Simulation summary

At the PBEsol level, Mg2Ge2N3Cl3 [R3] (+3.6% biaxial strain in the (10-10) plane) shows a lattice constant c of 17.89 Å, a density of 3.557 g/cm³, a mean distance to the nearest neighbour of 2.111 Å, a shortest distance from Mg to its first shell of neighbours of 2.125 Å, a longest distance from Mg to its first shell of neighbours of 2.658 Å and a strain normal to the (10-10) plane of -1.631 %.

According to MACE-MPA-0 (machine-learned potential), cadmium sulphide (CdS) [P6₃mc] has a volume of 26.3 Å³/atom. In the lab, CdS (F-43m) shows a volume of 24.81 Å³/atom (diffraction).

According to PBEsol, intermetallic LiZnAuSn [F-43m] (remark: without LO-TO splitting) has a top optical phonon of 276 cm-1.

According to PBE, an isolated sheet of ordered Cd₀.₅Zn₀.₅Cl₂ (biaxial strain ε_∥ = +2.4%) has a mean distance to the nearest neighbour of 2.547 Å, a height between the outermost atoms of 2.756 Å, a shortest distance from Cl to its first shell of neighbours of 2.499 Å and a longest distance from Cl to its first shell of neighbours of 2.689 Å.

At the MACE-MPA-0 (machine-learned potential) level, PbGeSi₂O₈ [P3] shows a lowest optical phonon at the zone centre (negative if imaginary) of -87.48 cm⁻¹.

At the LDA (VWN) level, dinickel germanide (Ni₂Ge) [P6₃/mmc] (P = 6 GPa) shows a density of states within about 0.2 eV of the Fermi level of 0.591 states/eV per atom.

At the MACE-MPA-0 (machine-learned potential) level, Na₂NbOsO₆ (sodium niobium osmium oxide) [R-3] shows an elastic constant C44 of 45.22 GPa.

According to PBEsol, intermetallic MnCo [Pm-3m] (ε_biax = -3% in the (111) plane) has a lattice constant a of 2.775 Å, a density of 8.868 g/cm³, a mean distance to the nearest neighbour of 2.374 Å, a shortest distance from Mn to its first shell of neighbours of 2.374 Å, a longest distance from Mn to its first shell of neighbours of 2.487 Å and a strain normal to the (111) plane of 2.247 %.

At the PBEsol level, CaZn2Cu3 [Cmmm] shows a volume of 15.4 Å³/atom.

At the rSCAN level, cinnabar mercury telluride shows a volume of 32.6 Å³/atom. Experiment gives HgTe (F-43m) a volume of 33.50 Å³/atom (diffraction).

At the PET-OMAD-S+D3(BJ) (machine-learned potential) level, ordered Cd₀.₇₅Hg₀.₂₅Te [P3m1] (ε_biax = -0.5% in the (0001) plane) shows an energy relative to the unstrained cell of 0.365 meV/atom and a mean in-plane stress, positive in tension of -0.357 GPa.

At the PET-MAD-S 1.6 (machine-learned potential) level, Ag2In2SSe3 [C2] (-2.25% uniaxial strain along [100]) shows an energy relative to the unstrained cell of 1.179 meV/atom and a uniaxial stress, positive in tension of -0.601 GPa.

At the PBEsol level, an isolated sheet of MoReS₄ (molybdenum rhenium sulfide) shows a work function of 4.54 eV.

According to PBEsol, diantimony tetroxide (SbO₂) [P4₂/mnm] (remark: doubtful) has an energy of formation of -1.20 eV/atom. When Sb2O4 (phase not stated) is measured, the formation enthalpy is -895.81 kJ/mol (298 K).

At the LDA level, ordered WSe₁.₇₅Te₀.₂₅ [Cm] (remark: doubtful) shows a mean electron mass of 0.44 m_e.

At the WC level, TiMoC [R3m] shows a density of states within about 0.2 eV of the Fermi level of 0.729 states/eV per atom and a mean Fermi velocity of 2.630 10⁵ m/s.

According to PBEsol, cubic gallium nitride has a volume of 11.4 Å³/atom. Experimentally, GaN (P63mc) has a volume of 11.52 Å³/atom (diffraction).

According to PBEsol, In₃GaN₃Sb [Pmm2] has a calculated band gap of 0.00 eV.

According to r²SCAN, SbSe [P63/mmc] (remark: doubtful) has a density of states within about 0.2 eV of the Fermi level of 0.485 states/eV per atom and a mean Fermi velocity of 7.734 10⁵ m/s.

At the PBE level, TiMoN₂ (titanium molybdenum nitride) [P-6m2] shows a lattice constant a of 2.893 Å, a lattice constant c of 5.410 Å, a density of 7.276 g/cm³, a mean distance to the nearest neighbour of 2.145 Å, a shortest distance from N to its first shell of neighbours of 2.141 Å and a longest distance from N to its first shell of neighbours of 2.157 Å.

According to PBE+D3(BJ), rhombohedral molybdenum disulphide (ε_biax = -2% in the (0001) plane) (remark: without LO-TO splitting) has a top optical phonon of 471 cm-1. In experiments on unstrained MoS2 (P63/mmc), the highest zone-centre phonon is 470 cm⁻¹ (300 K, infrared reflectivity).

At the vdW-DF-C09 level, Ga₄Al₂P₅Sb [Cm] (ε_biax = -1.6% in the (010) plane) shows a hole mass (harmonic mean over directions) of 0.207 m_e.

According to HSE06, YSc₂N₃ (yttrium scandium nitride) [C2/m] (ordered C2/m structure with 44% unlike-atom pairs) has a calculated band gap of 0.93 eV.

At the MACE-MPA-0+D3(BJ) (machine-learned potential) level, ordered AlSb₀.₂₅P₀.₇₅ [P-43m] (+2% strain along [001], no Poisson relaxation) shows an energy relative to the unstrained cell of 3.373 meV/atom and a uniaxial stress, positive in tension of 2.459 GPa.

At the AM05 level, VTaO4 [Cmmm] shows a net moment of 0.32 μB/atom.

At the PBE level, chromium nitride (CrN) [I4/mmm] (under +0.75% shear between [110] and [001]) shows a largest spin moment on one atom of 2.255 μB, an energy relative to the unstrained cell of 0.223 meV/atom and a shear stress of 0.704 GPa. Experimentally, unstrained CrN (NaCl type) has an ordered moment of 2.4 μB (for Cr, low temperature, neutron diffraction).

At the PET-OMat-S (machine-learned potential) level, ZrSi₂C₃ [I-4m2] shows a shear modulus (Hill average) of 60.14 GPa, a Young's modulus (Hill average) of 161.9 GPa, an elastic constant C11 of 355.9 GPa, an elastic constant C12 of 43.13 GPa, an elastic constant C13 of 121.5 GPa and an elastic constant C33 of 297.3 GPa.

At the SevenNet-0 (machine-learned potential) level, ordered Sn₀.₅Si₀.₅O₂ [C2] (ε_biax = -1.5% in the (100) plane) shows a volume of 18.0 Å³/atom.

At the GFN1-xTB (tight binding) level, Al3PAs2 [Imm2] shows an elastic Debye temperature of 367.4 K.

According to EAM (force field), Fe3Ni2 [Fmmm] (-0.5% biaxial strain in the (001) plane) has an energy relative to the unstrained cell of 0.660 meV/atom and a mean in-plane stress, positive in tension of -1.895 GPa.

According to PET-OMat-S (machine-learned potential), intermetallic Fe₇Co₆Ni [P2/m] has a volume of 11.5 Å³/atom.

At the PBE level, beta-quartz germania shows an energy of formation of -1.33 eV/atom. In the lab, GeO2 (phase not stated) shows a formation enthalpy of -580 kJ/mol (298 K).